Calculated properties

PBEsol gives Cr$_{8}$Ru (110) (space group I4/mmm, no. 139) (film thickness 12.1 Å) a work function of 5.02 eV.

SCAN+rVV10 gives the (100) surface of Nb2WTiO8 (space group Cmmm) (10.2 Å film) a density of states within about 0.2 eV of the Fermi level of 0.359 states/eV per atom.

PBEsol gives SnPtGe (110) (space group F-43m, no. 216) (film thickness 8.8 Å) a surface energy of 0.76 J/m2.

r2SCAN gives neutral V$_\text{Se}$ (site 5 of 5) in a sheet of TiSn$_{4}$Se$_{10}$ (30-atom host supercell) a work function of 5.16 eV.

LDA predicts that neutral V$_\text{Ti}$ in TiPdNiAl (space group F-43m, no. 216) (32-atom simulation cell, with respect to the elemental phases) (remark: doubtful: it includes the strain energy of another functional's geometry) has a formation energy of 1.92 eV.

HSE06 gives Co$_\text{Ga}$ in Mg$_{2}$GaSbN$_{4}$ (space group Pmn2$_{1}$, no. 31) (substituted fraction x = 1/4) a calculated widest gap near the Fermi level of 2.572 eV, a calculated gap between filled and empty levels of 2.572 eV, a net spin moment of the cell of 4 μB and a largest spin moment on one atom of 2.927 μB.

PBEsol predicts that In$_\text{Al}$ (site 1 of 6) in RhCu$_{3}$Al$_{6}$ (space group P3m1, no. 156) (substituted fraction x = 1/18) has a substitution energy of 0.59 eV.

r2SCAN gives Hg$_{3}$STe$_{2}$ (100) (space group I-4m2, no. 119) (film thickness 8.9 Å) an electron affinity of 4.57 eV.

HSE06 gives BaZrWN$_{4}$ (110) (space group P2$_{1}$/m, no. 11) (film thickness 8.0 Å) (remark: doubtful: the cells may differ in a second way, such as a distortion that only some of them made, so their differences needn't come from the stated change) an ionization potential of 4.23 eV.

optB88-vdW predicts that YScAgIn (space group F-43m, no. 216) has a density of states within about 0.4 eV of the Fermi level of 0.883 states/eV per atom.

PBEsol gives Mg substituting for Li (site 2 of 2) in hexagonal LiO (space group P63/mmc) (1 in 16) a substitution energy of 0.14 eV.

r2SCAN predicts that Au8Ag3 (space group C2/m) has a shortest distance between two atoms of 2.896 Å.

LDA gives neutral Pt$_\text{Al}$ in PtAl$_{4}$Si (space group P4/mmm, no. 123) (24-atom host supercell) a density of states within about 0.4 eV of the Fermi level of 0.312 states/eV per atom.

PBEsol predicts that MgZn2-type LuRe$_{2}$ (10-10) (film thickness 9.2 Å) has a density of states within about 0.2 eV of the Fermi level of 0.650 states/eV per atom.

When CdZn3O4 (alloy, P63mc) is measured, the band gap is 2.46 eV (film, near-band-edge luminescence). HSE06 gives a neutral Cd vacancy in CdZn3O4 (space group P21) (32-atom cell) a calculated widest gap near the Fermi level of 1.387 eV, a calculated gap between filled and empty levels of 0.415 eV, a net spin moment of the cell of 2 μB and a largest spin moment on one atom of 0.611 μB.

PBEsol gives Ag$_{14}$SnGe (space group Amm2, no. 38) a density of states within about 0.4 eV of the Fermi level of 0.294 states/eV per atom.